Simulation summary

In₂Au₄La (space group I4/mmm, #139)
functional: PBEsol
mean atomic volume: 20.6 Å³ per atom

SnTiSe₄ (space group C2/m, #12), (100) biaxial strain, ε = +1.2%
functional: LDA
mean atomic volume: 22.8 Å³ per atom

RbSrCaO6I (space group R3), at 5 GPa
functional: PBEsol
static εr: 9.1

Ca₄Zn₂SbAsBi₂ (space group Cm, #8)
functional: PBEsol
remark: without LO-TO splitting
highest optical phonon frequency at Γ: 247 cm⁻¹

NiRhCaSi₂ (space group I4̄m2, #119), ε_[110] = -1.2%, uniaxial
functional: PBEsol
computed band gap: 0.00 eV

Pt₂Ir (space group C2/m, #12)
functional: PBEsol
mean atomic volume: 14.7 Å³ per atom

SnHg₂SiP₄ (space group I4̄, #82)
functional: r²SCAN
mean atomic volume: 23.2 Å³ per atom

AlGa₃AsSb₃ (space group Cm, #8)
functional: LDA
ΔHf: -0.20 eV atom⁻¹

BaAuAs (space group P-6m2)
functional: HSE06
mean density of states in a window of roughly ±0.4 eV centred on EF: 0.089 states/eV per atom

Pt₂TaMg (space group Pmm2, #25)
functional: HISS+SOC
mean density of states in a window of roughly ±0.2 eV centred on EF: 0.414 states/eV per atom
average band velocity magnitude at EF: 5.796 10⁵ m/s

SnAlNaTe₂Se₂ (space group C2, #5)
functional: SCAN0
remark: doubtful: it includes the strain energy of another functional's geometry
mixing energy relative to NaAlSnSe₄ and NaAlSnTe₄ in the I4̄ structure: -0.653 meV per atom

AlSiO₃ (space group P3̄1m, #162), keeping the InSiO₃ lattice
functional: HSE06+BSE
index of refraction at 589 nm (excitons included): 1.861

Al4AsSb3 (space group Pmm2)
functional: r2SCAN+D4
remark: doubtful
static εr: 11.3

Cu6BSn2 (space group Fm-3m)
functional: HSE06
ΔHf: 0.21 eV atom⁻¹

CdCN₂ (space group R3̄m, #166)
functional: PBEsol
remark: doubtful: it relaxed to a cell whose proportions differ from the given one's by over 8%
bulk modulus K: 98 GPa

Sr2PdPtAg2Ge4 (space group C222)
functional: PBEsol
mean density of states in a window of roughly ±0.4 eV centred on EF: 0.455 states/eV per atom
G_VRH: 32.40 GPa
Young's modulus (Voigt–Reuss–Hill average): 86.16 GPa
maximum zone-centre vibrational frequency of the computational cell: 209.9 cm⁻¹
mixing energy relative to SrPdAgGe₂ and SrPtAgGe₂ in the I4̄m2 structure: -1.557 meV per atom
polycrystalline Poisson's ratio ν (Hill average): 0.330

PtSnS₂Se₂ (space group P3̄m1, #164), (0001) biaxial strain, ε = +1%
functional: r2SCAN+D3(BJ)
wavenumber of the lowest-lying optical phonon at the Brillouin zone centre (negative if imaginary): 27.05 cm⁻¹

Ga₂AlNAs₂ (space group Imm2, #44)
functional: r²SCAN
largest Al–ligand distance in the first coordination shell: 2.018 Å

ScCoC2 (space group Amm2)
functional: HSE06
remark: doubtful
average band velocity magnitude at EF: 2.798 10⁵ m/s

ZnMoN2 (space group P63/mmc), +1.5% biaxial strain in the (10-10) plane, other dimensions held
functional: HSE06
remark: without LO-TO splitting
highest optical phonon frequency at Γ: 750 cm⁻¹

CdPtAgAu5 (space group Immm)
functional: PET-OMAD-S (machine-learned potential)
isotropic aggregate VS: 1.297 km/s
Debye temperature ΘD from the average sound velocity: 170.9 K

Sc3AlO (space group Cmmm)
functional: PBEsol
wavenumber of the lowest-lying optical phonon at the Brillouin zone centre (negative if imaginary): 142.5 cm⁻¹
electron-phonon coupling constant λ: 0.243
mean free path of electrons at room temperature: 5.933 nm

CoMnTiGe (space group F4̄3m, #216)
functional: PET-OMat-S (machine-learned potential)
wavenumber of the lowest-lying optical phonon at the Brillouin zone centre (negative if imaginary): 227.4 cm⁻¹

ScNa₂BO₄ (space group I4̄, #82)
functional: optPBE-vdW
ΔHf: -2.61 eV atom⁻¹

orthorhombic AlAgO₂
functional: SevenNet-0 (machine-learned potential)
mean atomic volume: 13.2 Å³ per atom
observed: volume = 12.73 Å³/atom (diffraction)

Lu₂C₃N₆ (space group R32, #155), (101̄0) biaxial strain, ε = +0.75%
functional: BLYP
computed band gap: 3.60 eV

Al₄CdAs₄S (space group R3m, #160), (101̄0) biaxial strain, ε = +0.5%
functional: PBEsol
mean atomic volume: 23.3 Å³ per atom

ScY₄ (space group I4/m, #87)
functional: r²SCAN
mean atomic volume: 31.4 Å³ per atom

ZnYCdCa (space group P4mm, #99)
functional: r²SCAN
mean atomic volume: 25.2 Å³ per atom

Y₅Te (space group P4/mmm, #123)
functional: PET-OMat-S (machine-learned potential)
G_VRH: 20.65 GPa
Young's modulus (Voigt–Reuss–Hill average): 53.29 GPa
elastic modulus C11: 79.50 GPa
elastic modulus C12: 22.89 GPa
elastic modulus C13: 35.66 GPa
elastic modulus C33: 44.10 GPa

Ba4PtP (space group P2/m), +1% biaxial strain in the (010) plane
functional: rSCAN
mean density of states in a window of roughly ±0.2 eV centred on EF: 0.641 states/eV per atom

TlInBr3 (space group R3)
functional: r²SCAN
hole conductivity effective mass (directional harmonic mean): 1.006 m₀
G_VRH: 3.78 GPa
Young's modulus (Voigt–Reuss–Hill average): 10.46 GPa
elastic modulus C11: 25.00 GPa
elastic modulus C12: 18.49 GPa
elastic modulus C13: 13.73 GPa